DFT results

LiCuS2 (Pnnm) | B3LYP | calculated energy band gap: 1.39 eV
Si2GeO6 (C222), -1.2% biaxial strain in the (100) plane | HSE06@PBE | calculated energy band gap: 6.43 eV
CsCu3S2 (P-3m1), -3% uniaxial strain along [1-100] | PET-MAD-S 1.6 (machine-learned potential) | ΔE vs. the undeformed cell: 0.838 meV/atom | uniaxial stress (tension positive): -0.317 GPa
Cd4SSeTe2 (Pm) | rev-vdW-DF2 | V/N: 25.1 Å³ per atom
Mn6RuPtN2 (P4/mmm), (110) in-plane biaxial strain of -1% | PBE (remark: doubtful) | net spin moment: 1.20 μB/atom
TlGaSeTe (P-6m2) | PBE+D3(BJ) | V/N: 30.5 Å³ per atom
CaCdI4 (C2/m) | PBE+D3(BJ) (remark: without LO-TO splitting) | maximum zone-center phonon frequency (no LO-TO splitting): 201 1/cm
InGaSeTe (R3m), (0001) in-plane biaxial strain of +3% | LDA | ΔE vs. the undeformed cell: 12.83 meV/atom | avg. in-plane stress (+ = tension): 2.344 GPa
GaAlO3 (Cm), +1.6% strain applied along the [001] axis | HSEsol | calculated minimum direct band gap: 5.077 eV; vs measured: GaAlO3 (alloy, R-3c): band gap 6.45 eV (film, XPS energy-loss onset)
FeCo2Pt (Pmm2), +2.4% strain applied along the [010] axis | r²SCAN | DOS within ~0.2 eV of E_F: 0.725 states/eV per atom | near-E_F spin polarization: -61.36 % | maximum site-projected spin moment: 3.000 μB
GeSi2 (Imm2), at 0.5 GPa | Tersoff (force field) | minimum optical phonon frequency ω_min at the Γ point (imaginary modes negative): 153.2 1/cm
YInGa4Al2N8 (Pm), -1.2% strain applied along the [100] axis | PET-MAD-S 1.6 (machine-learned potential) | ΔE vs. the undeformed cell: 1.316 meV/atom | uniaxial stress (tension positive): -2.786 GPa
cubic perovskite BaZrO3, +2.4% strain applied along the [111] axis | GLLB-SC | average electron effective mass: 0.58 m0
Na2Sb2TeSe3 (Pm) | PBEsol | a-axis lattice constant: 7.193 angstrom | b: 4.160 angstrom | c: 7.526 angstrom | volumetric mass density: 5.088 g/cm^3 | average nearest-neighbor distance: 2.903 angstrom | lattice angle β of the conventional cell: 108.6 degrees
CaSrZrSnO6 (F-43m) | SevenNet-0 (machine-learned potential) | V/N: 14.1 Å³ per atom
RuNbO4 (I-4m2) | PBEsol | formation energy per atom: -1.84 eV per atom
ZrSi3O8 (R3m), at 1.5 GPa | LDA | V/N: 19.3 Å³ per atom
MgZn2O3 (Cm), ordered Cm structure with 39% unlike-atom pairs | LDA | calculated minimum direct band gap: 1.541 eV; vs measured: MgZn2O3 (alloy, P63mc): band gap 3.99 eV (film, optical transmission)
Al3Te2S (P-3m1) | PBEsol | formation energy per atom: -0.30 eV per atom
PbBi2Te4 (I-4m2) | GFN1-xTB (tight binding) (remark: without LO-TO splitting) | maximum zone-center phonon frequency (no LO-TO splitting): 156 1/cm
Pd4GeSi (P-6), -1.5% biaxial strain in the (0001) plane | r²SCAN | V/N: 14.5 Å³ per atom
MnCoGeSi (P21), +2% biaxial strain in the (001) plane, other dimensions held | PBEsol (remark: doubtful) | distance from manganese to the closest atom in its first coordination shell: 2.341 angstrom | longest Mn bond length in the first coordination shell: 2.906 angstrom
Al4Te2SeS (P3m1), (0001) in-plane biaxial strain of +3% | PBE+D3 | ΔE vs. the undeformed cell: 13.49 meV/atom | avg. in-plane stress (+ = tension): 2.516 GPa
MnFe3 (Pm-3m), (001) in-plane biaxial strain of +0.5% | MACE-MPA-0 (machine-learned potential) | minimum optical phonon frequency ω_min at the Γ point (imaginary modes negative): 130.9 1/cm
BiAl3O6 (Cm) | LDA (remark: doubtful: it includes the strain energy of another functional's geometry) | formation energy per atom: -2.63 eV per atom
Ni4PtSi3 (R3) | RPBE | DOS within ~0.2 eV of E_F: 0.497 states/eV per atom
Sn3STe2 (P-3m1), +1% strain applied along the [0001] axis | PBEsol | ΔE vs. the undeformed cell: 0.392 meV/atom | uniaxial stress (tension positive): 0.454 GPa
Ba2ZrTiO6 (Fm-3m) | PBEsol | ΔE relative to P4/mmm: -18.72 meV/atom
BaSrHfSnO6 (F-43m) | PBE | calculated minimum direct band gap: 3.773 eV
Ag2Se (Pn-3m), at 1 GPa | LDA | V/N: 27.5 Å³ per atom; vs measured: Ag2Se (P212121) at ambient pressure: volume 19.80 Å³/atom (diffraction)
DyZrFeSn4 (Cmcm) | PBE | V/N: 22.9 Å³ per atom
Si2CGe (R3m), (0001) in-plane biaxial strain of +1.5% | PBEsol | DOS within ~0.2 eV of E_F: 0.090 states/eV per atom | ΔE vs. the undeformed cell: 4.547 meV/atom | avg. in-plane stress (+ = tension): 2.938 GPa